Simulation summary

| Compound | Symmetry | System | measured | Method | Remark | Result |
|---|---|---|---|---|---|---|
| double perovskite YNaCs2Cl6 | - | - | - | r2SCAN | - | average electron effective mass 1.45 m_0 |
| Ta3Se4S2 | - | sheet, on the lattice of Pt3Se4S2 | - | PBE | - | average nearest-neighbor distance 2.526 angstrom; thickness t measured between outermost atomic centres 3.008 angstrom; average nearest-neighbor distance at the 6-coordinate Ta site 2.615 angstrom |
| PtRhMo2 | Pmm2, No. 25 | - | - | PBEsol | - | volume per atom 15 Å3/atom |
| dhcp La | P6_3/mmc, No. 194 | started as P63/mmc | - | r2SCAN | - | DOS near E_F (about ±0.2 eV) 1.492 states/eV per atom; structural energy difference ΔE relative to the bcc phase -121.4 meV atom⁻¹ |
| Pt4Se3S3Te2 | - | sheet | - | LDA | doubtful | electron affinity 5.0 eV |
| MoW3S4Te4 | Pm, No. 6 | - | - | r2SCAN | doubtful: it includes the strain energy of another functional's geometry | E_form -0.5 eV/atom |
| Al2YScO6 | P-3m1, No. 164 | -2% biaxial strain in the (0001) plane | - | PBEsol0 | - | theoretical energy gap 6.3 eV |
| Ti2ZrPb3O9 | Pmm2, No. 25 | - | - | optB88-vdW | - | theoretical energy gap 2.0 eV |
| VNb3C2 | P3m1, No. 156 | - | - | MACE-MPA-0 (machine-learned potential) | without LO-TO splitting | highest Γ-point phonon frequency 568 cm^-1 |
| 3R-InSe | - | at 4.5 GPa | - | vdW-DF2 | - | volume per atom 30 Å3/atom |
| β-MoB | Cmcm | at 2.5 GPa | MoB (I41/amd) at ambient pressure: volume 10.23 Å³/atom (diffraction) | r2SCAN | - | volume per atom 10 Å3/atom |
| La2GeSiO7 | Cm, No. 8 | - | - | SevenNet-0+D3(BJ) (machine-learned potential) | - | K_0 105 GPa |
| NbWFe2Ga4Ge4 | I-42m | - | - | LDA | not the ground state | DOS near E_F (about ±0.4 eV) 0.675 states/eV per atom; near-E_F spin polarization -19.82 %; maximum site-projected spin moment 1.427 Bohr magnetons |
| zinc blende BeO | - | - | BeO (P63mc): band gap 10.59 eV (ground-state structure, not zinc-blende) | r2SCAN | - | theoretical lowest direct band-gap energy E_dir 8.277 eV |
| K3ClI2 | P-3m1 | -2.4% biaxial strain in the (11-20) plane | - | PBEsol | - | E(ε) − E(0) 3.563 meV atom⁻¹; average in-plane stress (tensile positive) -0.645 GPa |
| Ag | R-3m, No. 166 | - | - | AM05 | - | DOS near E_F (about ±0.2 eV) 0.275 states/eV per atom; average Fermi velocity 12.94 10⁵ m/s |